DFT results

1. La₂Co₃RhPt₆ [C2/m]: SevenNet-0 (machine-learned potential) (remark: not the ground state) V/N 17.7 A^3/atom
2. KNaPH [P3m1]: PET-MAD-S 1.6 (machine-learned potential) V/N 22.7 A^3/atom
3. BaGaGeH [P3m1]: r2SCAN+D3(BJ) V/N 20.9 A^3/atom
4. BaCa2Mg2In2 [R-3m]: DFT (PBEsol) V/N 31.8 A^3/atom
5. Ge₇C [P-43m]: GFN1-xTB (tight binding) V/N 21.3 A^3/atom
6. CuPdBiSe3 [P212121]: DFT (PBEsol) V/N 21.9 A^3/atom [observed: volume 22.66 Å³/atom (diffraction)]
7. NaNdO₂ [I4₁/amd]: CHGNet 0.3.0 (machine-learned potential) V/N 15.7 A^3/atom
8. NbCu₂ [P6/mmm]: PET-MAD-S 1.6 (machine-learned potential) V/N 13.6 A^3/atom
9. SrCd₆Zn₂Ag₂ [Amm2]: DFT (PBEsol) V/N 21.0 A^3/atom
10. Fe₃Pd₃PtNi₂ [Cm]: DFT (r2SCAN) V/N 13.3 A^3/atom
11. LiNbO3-type LiReO₃: PET-OMat-S (machine-learned potential) V/N 10.3 A^3/atom
12. Ni₈Cu₃ [C2/m]: EAM (force field) V/N 11.3 A^3/atom
13. Heusler ScPd₂Sn [Fm-3m]: r2SCAN+SOC V/N 17.5 A^3/atom [observed: volume 17.19 Å³/atom (diffraction)]
14. YMnNiGe₂ [I-4m2]: DFT (PBEsol) V/N 16.2 A^3/atom
15. ordered LaP₀.₂Sb₀.₈ [I4/mmm]: DFT (r2SCAN) V/N 33.9 A^3/atom
16. ordered ZnAs₁.₂₅P₀.₇₅ [P1]: DFT (r2SCAN) V/N 22.0 A^3/atom
17. Bi2Sb2S3Te3 [Pm]: r2SCAN+D3(BJ) V/N 30.1 A^3/atom
18. TiNb₃Mo₂Al₄ [P1]: PET-OMAD-S (machine-learned potential) V/N 16.0 A^3/atom
19. Li₂RhAl [F-43m]: PET-OMAD-S (machine-learned potential) V/N 13.0 A^3/atom [observed: volume 13.57 Å³/atom (diffraction)]
20. Pb4SnSe3Te2 [Cm]: SOGGA V/N 29.4 A^3/atom
21. Ti₄SnPN₂ [P-6m2]: PET-OMat-S (machine-learned potential) V/N 13.4 A^3/atom
22. Co₂Pd₃Pt₅Cu₆ [P1]: DFT (r2SCAN) V/N 13.4 A^3/atom
23. MgSc₅Cu₆ [Immm]: DFT (PBEsol) V/N 16.3 A^3/atom
24. KTlAu₂Te₂ [P-3m1]: DFT (PBEsol) V/N 29.6 A^3/atom
25. Fe5Co3Ni2 [C2/m]: MACE-MPA-0 (machine-learned potential) V/N 11.7 A^3/atom
26. VW₃Co₄Ge₄ [Pm]: DFT (PBEsol) V/N 12.9 A^3/atom
27. AgCuAl2Te4 [I-42m]: DFT (PBEsol) V/N 28.3 A^3/atom
28. Nb₄C₂SiGe [P-6m2]: r2SCAN+D3(BJ) V/N 14.0 A^3/atom
29. Nb₆C₅N [P-31m]: DFT (r2SCAN) V/N 11.1 A^3/atom
30. CeHg [Pm-3m]: DFT (PBEsol) V/N 26.3 A^3/atom [observed: volume 27.61 Å³/atom (diffraction)]
31. Cs₂CaI₄ [I4/mmm]: SevenNet-0 (machine-learned potential) V/N 53.7 A^3/atom
32. IrNi₂Ge₂Si [P4mm]: OFR2 V/N 13.6 A^3/atom